First-principles data

Q: What does PBE give for HfNbSi2O8 (space group P2, monoclinic) (uniaxial [100] strain of -2.4%)?
A: The cell volume per atom is 10.9 Å³ per atom.

Q: What does LDA give for calcite-type MgCO3?
A: The cell volume per atom is 9.1 Å³ per atom.
Measurements on it find a volume of 9.31 Å³/atom (297 K, diffraction).

Task: estimate the r²SCAN result for ordered Hf0.5Zr0.5O2 (space group P-4m2, tetragonal).
Answer: cell volume per atom 11.2 Å³ per atom

Q: What does r²SCAN give for Mg3Pb3Zn2S8 (space group C2/m, monoclinic)?
A: The cell volume per atom is 20.9 Å³ per atom.

Q: What does GFN1-xTB (tight binding) give for spinel CdGa2O4 (uniaxial [110] strain of +2%)?
A: The cell volume per atom is 12.4 Å³ per atom.

Task: estimate the r²SCAN result for LaSO (space group Cmce, orthorhombic) (-1.5% isotropic strain within the (001) plane).
Answer: cell volume per atom 19.1 Å³ per atom
When unstrained LaSO (Cmce) is measured, the volume is 19.43 Å³/atom (diffraction).

Q: What does GFN1-xTB (tight binding) give for In3Ga2AlN6 (space group P3m1, trigonal) (uniaxial [11-20] strain of -1.5%)?
A: The cell volume per atom is 14.9 Å³ per atom.

Q: What does SevenNet-0 (machine-learned potential) give for PbBi2SnO6 (space group R32, rhombohedral) (at 6 GPa)?
A: The cell volume per atom is 15.7 Å³ per atom.

Task: estimate the vdW-DF-cx result for h-BN (space group P63/mmc) (-1.2% biaxial strain in the (0001) plane).
Answer: cell volume per atom 8.4 Å³ per atom
As measured, unstrained BN (P63/mmc) has a volume of 9.04 Å³/atom (diffraction).

Task: estimate the PBE result for HfTi3O8 (space group Immm).
Answer: cell volume per atom 11.2 Å³ per atom

Task: estimate the SevenNet-l3i5 (machine-learned potential) result for PtNi3Si4 (space group Pm, monoclinic).
Answer: cell volume per atom 12.9 Å³ per atom

Q: What does PBE give for wurtzite MgTe (space group P6_3mc, hexagonal) (-3% isotropic strain within the (10-10) plane)?
A: The cell volume per atom is 33.4 Å³ per atom.
In experiments on unstrained MgTe (P63mc), the volume is 32.42 Å³/atom (diffraction).

Task: estimate the LDA result for CaMg2Bi2 (space group P-3m1, trigonal) (uniaxial [0001] strain of +3%).
Answer: cell volume per atom 29.0 Å³ per atom
As measured, unstrained CaMg2Bi2 (P-3m1) has a volume of 29.76 Å³/atom (diffraction).

Task: estimate the PET-OMAD-S+D3(BJ) (machine-learned potential) result for ordered GaHf0.5Zr0.5P2F (space group Imm2, orthorhombic) (at 2 GPa).
Answer: cell volume per atom 17.9 Å³ per atom

Q: What does PET-OMat-S (machine-learned potential) give for MnFe2CoNi8 (space group Pmm2) (-0.8% biaxial strain in the (010) plane)?
A: The cell volume per atom is 11.0 Å³ per atom.

Task: estimate the PBEsol result for ordered TiSi0.5Ge1.5 (space group P3m1, trigonal).
Answer: cell volume per atom 19.0 Å³ per atom

Q: What does PBE give for InBiS2 (space group P-6m2, hexagonal)?
A: The cell volume per atom is 30.5 Å³ per atom.

Q: What does GFN1-xTB (tight binding) give for Si2CGe (space group R3m) (+0.8% biaxial strain in the (0001) plane)?
A: The cell volume per atom is 16.8 Å³ per atom.

Q: What does PW91 give for HfC (space group P63mc)?
A: The cell volume per atom is 14.9 Å³ per atom.

Q: What does PET-OMat-S (machine-learned potential) give for Rb2PbCuBr6 (space group Fm-3m, cubic)?
A: The cell volume per atom is 34.0 Å³ per atom.

Q: What does LDA give for half-Heusler LiAuSb (uniaxial [110] strain of -1.5%)?
A: The cell volume per atom is 20.4 Å³ per atom.

Task: estimate the PET-OMat-S (machine-learned potential) result for MnCoPd2 (space group Pmmm, orthorhombic).
Answer: cell volume per atom 14.1 Å³ per atom

Task: estimate the PET-OMAD-S+D3(BJ) (machine-learned potential) result for ordered AlTe0.25Se0.375S0.375 (space group Cm, monoclinic) (-0.75% isotropic strain within the (100) plane).
Answer: cell volume per atom 23.4 Å³ per atom

Task: estimate the PBE result for BaTiO3 (space group Amm2, orthorhombic).
Answer: cell volume per atom 13.5 Å³ per atom
As measured, BaTiO3 (Amm2) has a volume of 12.87 Å³/atom (diffraction).